| Compound | Symmetry | System | lab value | Theory | Remark | Result |
|---|---|---|---|---|---|---|
| Pd9Cd2In | P-3m1 | - | - | DFT-LDA | doubtful: it includes the strain energy of another functional's geometry | energy of mixing from Pd3In and Pd3Cd in the Pm-3m structure 1.521 meV/atom |
| Be2SeTe | I-42d | +0.75% biaxial strain in the (100) plane | - | HSE | - | calculated smallest direct gap 3.027 eV |
| In7N3Sb4 | R3 | at 4 GPa | - | PET-OMAD-S (machine-learned potential) | - | volume 23.0 Å³/atom |
| In2GaB6 | R-3m, #166 | - | - | DFT-LDA | - | density of states within about 0.2 eV of the Fermi level 0.252 states/eV per atom |
| NiAu2In | P4/mmm, #123 | - | - | DFT-LDA | - | density of states within about 0.2 eV of the Fermi level 0.600 states/eV per atom; mean Fermi velocity 5.615 10⁵ m/s |
| β-NaFeO2-type MgSiN2 | - | - | highest zone-centre phonon 1026 cm⁻¹ (wurtzite-derived orthorhombic, powder, Raman) | r2SCAN+D4 | without LO-TO splitting | highest zone-center phonon frequency 974 cm-1 |
| ZnSc2Hf | P4/mmm, #123 | same cell size and shape as MgSc2Hf | - | r²SCAN | - | density of states within about 0.2 eV of the Fermi level 1.036 states/eV per atom; mean Fermi velocity 2.523 10⁵ m/s; Drude plasma energy (mean over directions) 3.128 eV; Drude plasma energy (in the basal plane) 3.518 eV; Drude plasma energy (along c) 2.148 eV; resistivity times mean free path, ρλ (mean over directions) 15.35 10⁻¹⁶ Ω m² |
| Nb2MoAl | Ama2, #40 | same cell size and shape as W2MoAl | - | r2SCAN+SOC | - | density of states within about 0.2 eV of the Fermi level 1.038 states/eV per atom |
| Bi3Sb2Se | P-3m1, #164 | - | - | PET-MAD-S 1.6 (machine-learned potential) | - | elastic constant C44 38.10 GPa; Poisson's ratio (Hill average) 0.316; longitudinal speed of sound in a polycrystal 3.308 km/s; transverse speed of sound in a polycrystal 1.717 km/s; elastic Debye temperature 182.8 K |
| RbK2ScCl6 | R-3, #148 | +1.5% strain applied along the [11-20] axis | - | r²SCAN | - | lattice constant a 7.840 Å; lattice constant c 17.97 Å; density 2.170 g/cm³; mean distance to the nearest neighbour 2.700 Å; shortest distance from Cl to its first shell of neighbours 2.499 Å; longest distance from Cl to its first shell of neighbours 2.507 Å |
| Ca2Mg3Pd2 | C2/m | - | - | GGA-PBEsol | - | lowest optical phonon at the zone centre (negative if imaginary) 76.29 cm⁻¹ |
| Mg2Hg2Se3Te | R3m, #160 | (11-20) plane strained biaxially by -2% | - | r2SCANh | - | calculated band gap 0.81 eV |
| CdSn4S2Se3 | R3m, #160 | - | - | PET-OMAD-S (machine-learned potential) | - | volume 32.0 Å³/atom |
| InAl3P3Sb | Pmm2, #25 | - | - | evGW0@r2SCAN | - | calculated band gap 1.68 eV |
| VRuCoSi3 | R3m, #160 | (0001) plane strained biaxially by +1% | - | r²SCAN | - | lowest optical phonon at the zone centre (negative if imaginary) 151.0 cm⁻¹ |
| La2AlSn | Amm2, #38 | - | - | TPSS | - | density of states within about 0.2 eV of the Fermi level 1.042 states/eV per atom; mean Fermi velocity 2.297 10⁵ m/s |
| Rh2SbAsSe2 | P2_1, #4 | - | - | GGA-PBEsol | doubtful | static dielectric constant 28.5 |
| Ag2B | P6_3/mmc, #194 | - | - | r2SCAN+SOC | - | density of states within about 0.2 eV of the Fermi level 0.344 states/eV per atom |
| Ta3Sb | Pm-3m | - | - | HISS | doubtful | density of states within about 0.2 eV of the Fermi level 0.167 states/eV per atom; mean Fermi velocity 4.838 10⁵ m/s |
| chalcostibite CuSbS2 | Pnma | -0.8% uniaxial strain along [010] | - | GGA-PBEsol | - | lowest optical phonon at the zone centre (negative if imaginary) 31.22 cm⁻¹ |
| AgHgPTe4 | Pc, #7 | - | - | SevenNet-l3i5+D3(BJ) (machine-learned potential) | without LO-TO splitting | highest zone-center phonon frequency 313 cm-1 |
| LaAg2SnGe | I4mm, #107 | - | - | HSE | - | calculated band gap 0.00 eV |
| Cu2HgSiSTeSe2 | Cm, #8 | - | - | r²SCAN | - | volume 22.9 Å³/atom |
| NaLi3HfS4 | P-43m, #215 | - | - | vdW-DF3-opt1 | - | formation energy -1.45 eV/atom |
| Zn4SSe3 | I-42m, #121 | -1% strain applied along the [001] axis | - | GGA-PBEsol | - | energy relative to the unstrained cell 0.342 meV/atom; uniaxial stress, positive in tension -0.502 GPa |
| Ba2Sr2InGa3Al4 | I4mm | - | - | r2SCAN+D3(BJ)+SOC | - | calculated band gap 0.00 eV |
| Cu3Pt | R-3m, #166 | - | - | HSE12s | - | volume 13.2 Å³/atom |
| Mg2AsPS6 | R3 | - | - | DD-PBE0 | - | calculated smallest direct gap 3.424 eV |
| NaAgZnSiTe4 | I-4 | - | - | r²SCAN | - | lowest optical phonon at the zone centre (negative if imaginary) 24.16 cm⁻¹ |
| Cs3H2F | Immm, #71 | at 1.5 GPa | - | GGA-PBEsol | - | volume 26.4 Å³/atom |
| SrRuSi3 | I4mm, #107 | - | - | r²SCAN | - | calculated band gap 0.00 eV |
| LaV2CoIr | Cmcm, #63 | same cell size and shape as LaTi2CoIr | - | BEEF-vdW | - | density of states within about 0.2 eV of the Fermi level 0.869 states/eV per atom |